When B2Te5 (space group I4/m) is calculated with revPBE, the calculated minimum direct band gap is 1.125 eV.

When CsRb3As4O8 (space group Pm) is calculated with MACE-MPA-0+D3(BJ) (machine-learned potential), the E_f is -1.69 eV per atom.

We ran RPBE on a Cu4Al3(11-20) slab (space group R-3m) (6.7 Å slab) (remark: doubtful: it includes the strain energy of another functional's geometry) and found that its surface energy γ is 1.21 J/m².

We ran LDA on a cadmium atom occupying an aluminum lattice site (Cd_Al) in ScGaAlInO6 (space group R3) (1-in-4 replacement) and found that its cell parameter a is 5.160 angstrom, its unit-cell parameter c is 13.76 angstrom, its mean distance between the dopant and its 6 nearest neighbours is 2.179 angstrom and its change in average atomic volume is 3.010 %.

When Ti3CN2 (space group C2/m) is calculated with GGA-PBEsol, the lowest zone-center optical phonon frequency (negative if imaginary) is 213.6 cm^-1.

We ran r²SCAN on K substituting for Sr in SrCuO2 (space group Cmcm) (1 in 8) (remark: doubtful: it includes the strain energy of another functional's geometry) and found that its ΔE_sub is 2.95 eV.

When a 2D form of HfPt3Se4Te4 (space group P3m1) (1-layer slab) is calculated with rev-vdW-DF2 (remark: doubtful), the VBM depth below vacuum is 5.49 eV.

When Cd substituting for In (site 2 of 3) in In3GaP3As (space group Cm) (1 in 12) is calculated with r²SCAN, the cell parameter a is 15.32 angstrom, the length of lattice vector b is 4.116 angstrom, the unit-cell parameter c is 7.132 angstrom, the mean distance between the dopant and its 4 nearest neighbours is 2.553 angstrom and the change in average atomic volume is -0.179 %.

We ran r²SCAN on chalcopyrite zinc germanium arsenide and found that its atomic volume is 22.5 A^3/atom. In the lab, it shows a volume of 22.40 Å³/atom (diffraction).

We ran GGA-PBE on rock-salt silver bromide and found that its bulk modulus B is 39 GPa. When AgBr (Fm-3m) is measured, the bulk modulus is 40.6 GPa.

We ran PBE+D3 on an iodine atom occupying a selenium lattice site (I_Se) (site 2 of 3) in Ga4Se3S (space group P3m1) (1-in-12 replacement) (remark: doubtful) and found that its cell spin magnetic moment is 0.111 μ_B and its maximum site-projected spin moment is 0.018 μ_B.

We ran GGA-PBEsol on GeC3Si12 (space group I-4m2) and found that its atomic volume is 16.1 A^3/atom.